{"formula": "Cu3Ti-type Cu3Sn", "case": "biaxial ε∥ = -3.6%, (010) plane", "xc": "HISS", "volume [Å³/atom]": 14.0, "measured": "unstrained Cu3Sn (Pmmn): volume = 14.05 Å³/atom (diffraction)"}
{"formula": "orthorhombic LaYCo", "sg": "Immm, orthorhombic", "case": "8 GPa", "xc": "r2SCAN-L", "volume [Å³/atom]": 22.7}
{"formula": "FeAsO4", "sg": "I41md", "xc": "PBEsol", "volume [Å³/atom]": 9.0, "measured": "FeAsO4 (P21/c): volume = 12.36 Å³/atom (diffraction)"}
{"formula": "tetragonal MgRh2Al", "sg": "P4/mmm, tetragonal", "xc": "BEEF-vdW", "volume [Å³/atom]": 14.3}
{"formula": "orthorhombic TaPt", "sg": "Cmcm, orthorhombic", "xc": "PBEsol", "volume [Å³/atom]": 16.3}
{"formula": "trigonal Nb4V3Mo2", "sg": "P-3m1, trigonal", "xc": "PET-OMAD-S (machine-learned potential)", "volume [Å³/atom]": 15.5}
{"formula": "rhombohedral NaPt2Se3", "sg": "R-3m, rhombohedral", "xc": "r2SCAN", "volume [Å³/atom]": 23.1}
{"formula": "CaIn2SnO6", "sg": "R3", "case": "at 12 GPa", "xc": "r2SCAN+SOC", "volume [Å³/atom]": 12.2}
{"formula": "ZnCdTe2", "sg": "P-4m2", "case": "4 + 4 superlattice", "xc": "PET-OMat-S (machine-learned potential)", "volume [Å³/atom]": 32.8}
{"formula": "LiInSe2", "sg": "R-3m", "xc": "TM", "volume [Å³/atom]": 21.0}
{"formula": "BaIr2BAs", "sg": "I4mm", "xc": "HSEsol", "volume [Å³/atom]": 18.7}
{"formula": "trigonal Ba2Cu", "sg": "P-3m1, trigonal", "xc": "r2SCAN", "volume [Å³/atom]": 48.9}
{"formula": "orthorhombic YAu", "sg": "Cmcm, orthorhombic", "xc": "vdW-DF-cx", "volume [Å³/atom]": 23.1, "measured": "YAu (Pm-3m): volume = 22.54 Å³/atom (diffraction)"}
{"formula": "Be4Mg3Se2Te5", "sg": "R3m", "xc": "r2SCAN", "volume [Å³/atom]": 25.3}
{"formula": "TlHBr2", "sg": "I4/mcm", "xc": "PBEsol", "volume [Å³/atom]": 26.7}
{"formula": "trigonal CdF2", "sg": "P3m1, trigonal", "xc": "HSE06+D3(BJ)", "volume [Å³/atom]": 13.8, "measured": "CdF2 (Fm-3m): volume = 13.03 Å³/atom (diffraction)"}